Calculated properties

Mg3Lu (space group Pm-3m) | GGA-PBEsol | V/N 23.9 Å^3/atom
InPO4 (space group Pnma), +1.2% uniaxial strain along [010] | GGA-PBEsol | V/N 12.5 Å^3/atom [measured: unstrained InPO4 (Cmcm): volume 11.75 Å³/atom (diffraction)]
HfZr3S8 (space group Cmmm) | GGA-PBEsol | V/N 19.5 Å^3/atom
NiAs-type TiAs | GGA-PBEsol | V/N 17.1 Å^3/atom
galena (PbS) (space group Fm-3m), started as rocksalt | GGA-PBEsol | V/N 25.7 Å^3/atom [measured: volume 26.15 Å³/atom (diffraction)]
MoAl2B2 (space group Imm2) | GGA-PBEsol | V/N 12.4 Å^3/atom
Be5Sc (space group P6/mmm) | PET-MAD-S 1.6 (machine-learned potential) | V/N 10.4 Å^3/atom
Cr3MnSe4 (space group P2/m) | LDA (remark: not the ground state) | V/N 16.5 Å^3/atom